Computed values

* GdNi2P2 in I4/mmm, No. 139, +1.6% strain along the [100] axis, no transverse cell relaxation: GGA-PBEsol average DOS within approximately ±0.2 eV of the Fermi level 0.347 states/eV per atom, spin polarization near the Fermi level -2.93 %, maximum site-projected spin moment 6.751 μB, ΔE vs. the undeformed cell 2.973 meV atom⁻¹, σ_uniaxial (tensile > 0) 4.383 GPa
* nitrous oxide in Pnma, No. 62, +2.25% shear, axes [001] and [100]: r2SCAN+D3(BJ) ΔE vs. the undeformed cell -0.271 meV atom⁻¹, σ_shear 0.085 GPa
* In2GaP2As in I4mm, No. 107: MACE-MPA-0 (machine-learned potential) (remark: without LO-TO splitting) maximum zone-center phonon frequency (no LO-TO splitting) 229 cm⁻¹
* BaMgSi in P63/mmc: DFT-LDA average DOS within approximately ±0.2 eV of the Fermi level 0.115 states/eV per atom
* TiSi4C5 in R3m, No. 160: GFN1-xTB (tight binding) mean atomic volume 11.3 Å3/atom
* Ti2InGe in P4/mmm, No. 123: GGA-PBEsol Debye temperature from elastic wave velocities 306.1 K
* Mg3Hg2Te5 in I-4m2: r²SCAN crystallographic density Dx 5.360 g/cc, average nearest-neighbour interatomic distance 2.810 Å, lattice parameter along the a axis 4.618 Å, cell length c 32.31 Å, average distance from the Te site to its 4 nearest neighbors 2.818 Å
* yttrium oxybromide in P4/nmm, No. 129: HSE06+D3 mean atomic volume 20.8 Å3/atom
* TiPtSe4 in P-3m1, No. 164: optB88-vdW (remark: doubtful: it includes the strain energy of another functional's geometry) ΔHf -0.77 eV/atom
* UPSe in P4/nmm, No. 129, +2.4% uniaxial deformation along [001]: DFT-LDA net magnetic moment μ 0.67 μB per atom [experiment: unstrained UPSe (I4/mmm): saturation moment per atom = 0.3433 μB (5 K, spontaneous moment from easy-axis magnetisation)]
* PdCrO4 in Cmmm, No. 65, spin-parallel state: r²SCAN (remark: doubtful) mean atomic volume 10.1 Å3/atom
* NbVMo4 in P21/m, No. 11, (001) biaxial strain, ε = +2.4%: r²SCAN longest Nb bond length in the first coordination shell 3.212 Å, perpendicular strain ε⊥ along the (001) normal -2.087 %
* Mg2AgAlS4 in Ama2, No. 40: DFT-LDA reciprocal of the direction-averaged inverse hole effective mass 0.687 mₑ
* Hf2Pd3Si4 in P-3m1, No. 164: PET-OMat-S (machine-learned potential) ΔHf -0.28 eV/atom
* TiNbGe2Si2 in C2, No. 5, -0.8% uniaxial deformation along [010]: optB88-vdW mean atomic volume 15.7 Å3/atom
* Cr3Si-type Nb3Si, (111) biaxial strain, ε = +1.2%: PET-OMat-S (machine-learned potential) ΔE vs. the undeformed cell 3.837 meV atom⁻¹, avg. in-plane stress (+ = tension) 3.011 GPa
* Ba2SrI6 in P-62m, No. 189, -1.6% uniaxial deformation along [11-20]: r²SCAN mean atomic volume 40.8 Å3/atom
* YScRh2Te2 in P-4m2: SCAN+rVV10 calculated min. direct gap 0.429 eV
* HfZr2Pt2NiAl3 in Ima2, No. 46: r²SCAN (remark: doubtful: the cells may differ in a second way, such as a distortion that only some of them made, so their differences needn't come from the stated change) energy per atom referenced to the Amm2 atomic arrangement -5.334 meV atom⁻¹
* PtHgF6 in R-3, No. 148: GGA-PBEsol (remark: doubtful: two programs disagree under PBEsol) isotropic aggregate VS 1.218 km/s, Debye temperature from elastic wave velocities 168.1 K
* niobium disulfide, two-dimensional structure: rVV10 average DOS within approximately ±0.2 eV of the Fermi level 0.673 states/eV per atom
* HfCu4Zn in F-43m, No. 216: PET-OMat-S (machine-learned potential) (remark: without LO-TO splitting) maximum zone-center phonon frequency (no LO-TO splitting) 345 cm⁻¹
* YInCl6 in C2/c, No. 15: PET-MAD-S 1.6+D3(BJ) (machine-learned potential) compression modulus 14 GPa
* In2SnF6 in C2/m: PET-OMat-S (machine-learned potential) mean atomic volume 20.1 Å3/atom